- Sn2SbTe3 (P-3m1), start: r²SCAN: G₀W₀@r2SCAN G0W0 electron lifetime at 2 eV 6.8 fs, G0W0 electron inelastic mean free path at 2 eV 7.4 nm, hot-hole lifetime at 2 eV (G0W0) 13.2 fs, inelastic mean free path (IMFP) of 2 eV holes from G₀W₀ 12.0 nm, G0W0 electron inelastic mean free path at 5 eV 2.0 nm
- SrRhSi3 (I4mm): DFT-r2SCAN theoretical density 5.04 g/cm³, energy above the convex hull of competing phases 1 meV per atom, E_coh 4.86 eV per atom, D(EF) 0.35 per eV per atom
- CaNd2NS2 (P-3m1): r2SCAN, for the best-conducting or the mean polarisation (remark: above a zero of ε1 at 1.31 eV that is too damped to count) lowest plasmon energy for the most conductive or the average polarisation 11.84 eV
- ThSnS (P4/nmm): r2SCAN+rVV10 calculated bandgap energy 0.00 eV
- TlTiS2 (P63/mmc): DFT-r2SCAN formation energy from the elements -1.20 eV per atom
- Ba4Ga5AlO12Te (I-4): DFT-r2SCAN formation energy from the elements -2.54 eV per atom
- ZnHf2Zr3Ta2O16 (221) (P21): DFT-r2SCAN surface energy γ 1.21 J/m^2
- Ag4CdSn (F-43m): DFT-r2SCAN theoretical density 9.24 g/cm³, energy above the convex hull of competing phases 124 meV per atom, E_coh 2.55 eV per atom, D(EF) 0.23 per eV per atom
- TaW2B (Pmmn): DFT-r2SCAN shear elastic modulus 185 GPa, modulus of elasticity 464 GPa
- Bi4Ni2O9 (P21/c): r2SCAN+U formation energy from the elements -1.23 eV per atom
- BeAl2O4 (Pnma): DFT-HSE06 calculated bandgap energy 8.33 eV [expt.: band gap 9.0 eV (single crystal, 300 K, estimate from VUV reflection and luminescence excitation spectra)]
- GdAu3O6 (P-3m1), gap: HSE06, wavelength: 589, thickness: 500: an independent-particle absorption spectrum (r2SCAN, shifted to HSE06's gap) calculated blueshift of the optical absorption onset from the electronic band gap 0.44 eV, RI at 589 nm 2.44, birefringence at a wavelength of 589 nm 0.389
- normal spinel Mg2SnO4: DFT-HSE06 calculated Eg^dir 3.77 eV
- Tb5O4F7 (151) (Aem2): DFT-r2SCAN (remark: perhaps lowered by a distortion) surface energy γ 0.92 J/m^2
- BeAl3As3S (Pmn21): HSEsol formation energy from the elements -0.68 eV per atom
- Tl2PbZrSe4 (I-42m): r2SCAN+rVV10 magnetic moment per atom 0.00 Bohr magnetons per atom